antiferrodistortive strontium titanium oxide by r²SCAN => a 5.518 Å, unit-cell edge length c 7.827 Å, crystallographic density Dx 5.114 g/cm3, average distance from each atom to its closest neighbor 2.099 Å, shortest bond length from Sr to its first coordination sphere 2.672 Å, distance from strontium to the furthest atom in its first coordination sphere 2.858 Å; vs experiment: a = 5.511, c = 7.796 Å (diffraction); SrTiO3 (Pm-3m): density 5.13 g/cm³ (specific gravity)
PtIn2 [Fm-3m], -2.4% biaxial strain in the (111) plane by GGA-PBEsol (remark: without LO-TO splitting) => ω_max(Γ) 150 cm^-1
Lu3InS [Pm-3m] by GGA-PBEsol => incompressibility 79 GPa
YZnIn5 [P4/mmm, #123] by HSE => lowest zone-center optical phonon frequency (negative if imaginary) 54.79 cm^-1
Mg2Cd5Se2Te5 [R3m, #160] by SevenNet-0 (machine-learned potential) => c44 9.74 GPa, VRH Poisson's ratio 0.367, polycrystalline longitudinal sound velocity 3.174 km/s, polycrystalline shear wave velocity 1.455 km/s, ΘD (elastic) 151.2 K
ordered Rb0.5Cs0.5ScSe2 [P-6m2, #187] by GW (G₀W₀@PBEsol) => computed energy gap 2.75 eV
B2PSb [R3m, #160], +3% biaxial strain in the (11-20) plane by PBEsol+D3 => atomic volume 15.5 Å³/atom
Ba4BiAsO8 [Cmmm, #65] by SevenNet-0+D3(BJ) (machine-learned potential) => lowest zone-center optical phonon frequency (negative if imaginary) 31.97 cm^-1
V2Fe [P-3m1, #164], at 2.5 GPa by r²SCAN => a 4.059 Å, unit-cell edge length c 4.959 Å, crystallographic density Dx 7.403 g/cm3, average distance from each atom to its closest neighbor 2.459 Å
NaAlAsH [P63mc, #186] by HSE => electron effective mass 0.34 m₀
ordered PbSn0.5Ge0.5As2 [I-4, #82] by PET-MAD-S 1.6 (machine-learned potential) => atomic volume 28.6 Å³/atom
MgTiF6 (magnesium fluorotitanate) [R-3, #148] by HSE => lowest zone-center optical phonon frequency (negative if imaginary) 28.07 cm^-1
Ag2HfBr6 [P-31m, #162] by LDA => atomic volume 26.5 Å³/atom
HfAu4Si [Cmmm, #65] by PET-MAD-S 1.6 (machine-learned potential) => E_f -0.16 eV/atom
ScAlGe [Cmcm, #63] by HSE => atomic volume 17.9 Å³/atom
SrIn2O4 [P21/m] by SevenNet-0 (machine-learned potential) => atomic volume 15.3 Å³/atom; vs experiment: SrIn2O4 (Pnma): volume 13.10 Å³/atom (diffraction)
SrZrO2Se [P4mm, #99] by GGA-PBEsol => ΘD (elastic) 339.1 K
hexagonal dilithium peroxide, +1% biaxial strain in the (11-20) plane by HSE => computed energy gap 4.37 eV; vs experiment: unstrained LiO (P63/mmc): optical gap 3.0 eV (powder, 295 K, UV/Vis diffuse reflectance)
Zr3SiS [Cmcm] by r²SCAN => computed energy gap 0.00 eV
Cu2ZnSnSe3Te [Cm], +2.4% biaxial strain in the (001) plane, other dimensions held by LDA => electronic density of states near the Fermi level (within about 0.2 eV) 0.134 states/eV per atom
BaSr2O3 [Immm, #71] by HSE => atomic volume 19.5 Å³/atom
ordered Na0.5Li0.5AuF4 [C2/m, #12], +1.2% biaxial strain in the (001) plane by HSE (remark: without LO-TO splitting) => ω_max(Γ) 616 cm^-1
ordered In0.8Al0.2P0.8As0.2 [Imm2, #44] by r2SCANh => computed energy gap 1.72 eV
Pd2AgZn [Fm-3m, #225], at 16 GPa by rSCAN => atomic volume 13.8 Å³/atom
ordered In0.5Ga0.5S [P3m1, #156] by TASK => computed min. direct gap 2.262 eV
MgBi2ZrO6 [R-3, #148] by GGA-PBEsol => atomic volume 13.6 Å³/atom
Sn3Ge4C [P3m1, #156], at 3 GPa by GGA-PBEsol (remark: without LO-TO splitting) => ω_max(Γ) 581 cm^-1
MgSc3Mn2 [P4/mmm], on the lattice of MgSc3Ru2 by PET-OMat-S (machine-learned potential) => lowest zone-center optical phonon frequency (negative if imaginary) 87.46 cm^-1
NiGeO3 [R-3, #148] by r2SCAN+rVV10 => E_f -1.63 eV/atom
YOI (yttrium oxide iodide) [R-3m, #166] by rVV10 => computed energy gap 2.02 eV
W3Mo2C5 [P-6m2] by GGA-PBEsol => incompressibility 394 GPa
zinc-blende cadmium(II) sulfide [F-43m, #216], +1.5% uniaxial strain along [111], other dimensions held by r²SCAN => ΔE vs. the undeformed cell 1.362 meV/atom, uniaxial tensile stress (negative in compression) 1.426 GPa